Calculated properties

Ca6Mn5O15 (R32) by r2SCAN -> largest atomic spin magnetic moment 3.690 Bohr magnetons
FeSeO4 (Cmcm) by PBE+U -> largest atomic spin magnetic moment 3.760 Bohr magnetons
Ru3Fe2Ge2Si (Pbam) by PBE -> largest atomic spin magnetic moment 1.690 Bohr magnetons
AgCrSnS4 (P2/m) by PBE -> largest atomic spin magnetic moment 3.167 Bohr magnetons
Rb2Li3CoO4 (Ibam) by PBE+U -> largest atomic spin magnetic moment 2.930 Bohr magnetons
Na2CuF4 (P2_1/c) by SCAN -> largest atomic spin magnetic moment 0.774 Bohr magnetons
Rb3Cr5O9 (P31m) by r2SCAN -> largest atomic spin magnetic moment 3.070 Bohr magnetons
Gd3Ni6Si2 (Im-3m) by PBE+U -> largest atomic spin magnetic moment 6.920 Bohr magnetons
V4Tl3O8 (Pmmn) by PBE+U -> largest atomic spin magnetic moment 1.860 Bohr magnetons
LiCrSi2O6 (C2/c), spins alternating (001) planes by AM05 -> largest atomic spin magnetic moment 2.670 Bohr magnetons; vs experiment: LiCrSi2O6 (monoclinic pyroxene, low-temperature, P21/c): ordered moment = 2.06 μB (powder, for Cr, neutron diffraction)
Li2CoCl4 (Cmmm), +0.5% uniaxial strain along [010] by PBEsol -> largest atomic spin magnetic moment 2.463 Bohr magnetons, strain energy 0.056 meV per atom, uniaxial stress (+ tensile, − compressive) 0.195 GPa; vs experiment: Li2CoCl4 (Cmmm): ordered moment = 2.19 μB (for Co, in a crystal that orders only below 7 K, at 3.5 K, by neutron diffraction, on a powder)
MnTiCl6, nanosheet, +2.4% biaxial strain in its plane by PBEsol -> largest atomic spin magnetic moment 4.217 Bohr magnetons, strain energy 2.329 meV per atom, mean normal membrane stress (tension positive) 0.645 N/m
double perovskite Ba2LaIrO6 (R-3) by HSE06 -> largest atomic spin magnetic moment 1.295 Bohr magnetons
MnTe (P6_3/mmc), +2.4% biaxial strain in the (0001) plane by PBEsol -> largest atomic spin magnetic moment 3.941 Bohr magnetons, strain energy 5.914 meV per atom, direction-averaged in-plane stress σip (positive for tension) 1.821 GPa; vs experiment: unstrained MnTe (NiAs type, P63/mmc): ordered moment = 5 μB (for Mn)
KPtFeF5 (Imma) by PBE+U -> largest atomic spin magnetic moment 3.780 Bohr magnetons
Bi2Cr4O11 (C2/m) by r2SCAN -> largest atomic spin magnetic moment 2.330 Bohr magnetons
Cd2Cr3O8 (P-1) by r2SCAN -> largest atomic spin magnetic moment 2.020 Bohr magnetons
MnZnO2 (Cm) by PBE -> largest atomic spin magnetic moment 4.304 Bohr magnetons
Cs2MnS2 (Ibam), -1% uniaxial strain along [001] by PBE -> largest atomic spin magnetic moment 4.077 Bohr magnetons, strain energy 0.449 meV per atom, uniaxial stress (+ tensile, − compressive) -0.382 GPa
TiVO4 (Pmn2_1) by WC -> largest atomic spin magnetic moment 0.935 Bohr magnetons
grattarolaite (Fe3PO7) (R3m) by PBEsol (remark: not the ground state) -> largest atomic spin magnetic moment 3.695 Bohr magnetons; vs experiment: ordered moment = 4.14 μB (rhombohedral, for Fe, neutron powder diffraction)
HfVTi2O8 (Cmmm), on the lattice of HfNbTi2O8 by PBE -> largest atomic spin magnetic moment 0.900 Bohr magnetons
CuCl2, sheet, -1.5% uniaxial strain in its plane, at right angles to a shortest lattice vector by WC -> largest atomic spin magnetic moment 0.057 Bohr magnetons
Na2NiF5 (C2/m) by PBE+U -> largest atomic spin magnetic moment 2.300 Bohr magnetons